Simulation summary

Compound & Space group & Case & Method & Result & experimental value \\
\hline
La5B2N6 & C2/m & r2SCAN structure, axes b < c < a & r2SCAN with spin–orbit coupling & product ρλ of resistivity and mean free path (constant mean free path, from the conductivity's mean over directions) 66.0 ×10⁻¹⁶ Ω m² & - \\
SrSn4 & Cmcm, no. 63 & setting with a shortest and b longest & DFT-r2SCAN & lattice constant a 4.607 Å; lattice constant b 17.544 Å; lattice constant c 7.180 Å & a = 4.618, b = 17.372, c = 7.06 Å (293 K, diffraction, on the paper's own axes) \\